| Formula | Space group | Case | Theory | Remark | Result | observed |
|---|---|---|---|---|---|---|
| In1 Sb1 Se1 Te2 | - | nanosheet, at the lattice parameters of SbBiSeTe2 | HSEsol | - | calculated minimum direct band gap 1.134 eV | - |
| fluorite zirconia | - | external pressure of 6 GPa | DFT (r2SCAN) | - | volume 11 Å3/atom | ZrO2 (Fm-3m) at ambient pressure: volume = 11.34 Å³/atom (diffraction) |
| tetragonal hafnium oxide | - | - | PBE+U | - | minimum optical phonon frequency ω_min at the Γ point (imaginary modes negative) -33.99 cm⁻¹ | - |
| Fe2MnPd3Ni2 | Pmmm | - | MACE-MPA-0 (machine-learned potential) | not the ground state | E_f 0.0 eV atom⁻¹ | - |
| Au1 O4 Y2 | I4/mmm, tetragonal | - | SevenNet-l3i5 (machine-learned potential) | without LO-TO splitting | highest phonon wavenumber at q = 0 (without LO–TO splitting) 568 cm⁻¹ | - |
| C5 Pb1 | P3m1, trigonal | - | DFT-PBEsol | - | E_f 1.4 eV atom⁻¹ | - |
| NaLiCu2Se2 | Immm | +2% biaxial strain in the (001) plane, other dimensions held | DFT-PBEsol | - | mean nearest-neighbour (NN) spacing 2.412 angstrom; min. Cu–1NN distance 2.247 angstrom; first-shell Cu bond distance (max.) 2.264 angstrom | - |
| anatase-type tin dioxide | - | +3% uniaxial deformation along [001] | GW (G₀W₀@PBE) | - | calculated band-gap energy 3.3 eV | unstrained SnO2 (phase not stated): band gap = 3.6 eV (macroscopic bulk) |
| half-Heusler VFeSb | - | - | DFT (r2SCAN) | - | E_f -0.1 eV atom⁻¹ | - |
| CaCu5-type lanthanum pentanickel | - | (11-20) biaxial strain, ε = -1.5% | PET-OMat-S (machine-learned potential) | - | volume 14 Å3/atom | unstrained LaNi5 (P6/mmm): volume = 14.42 Å³/atom (diffraction) |
| KS (dipotassium disulfide) | P6_3/mmc, hexagonal | - | DFT-PBEsol | without LO-TO splitting | highest phonon wavenumber at q = 0 (without LO–TO splitting) 455 cm⁻¹ | - |
| Ta1 W1 | Cmmm, orthorhombic | (001) biaxial strain, ε = +1.2% | LAK | - | volume 18 Å3/atom | - |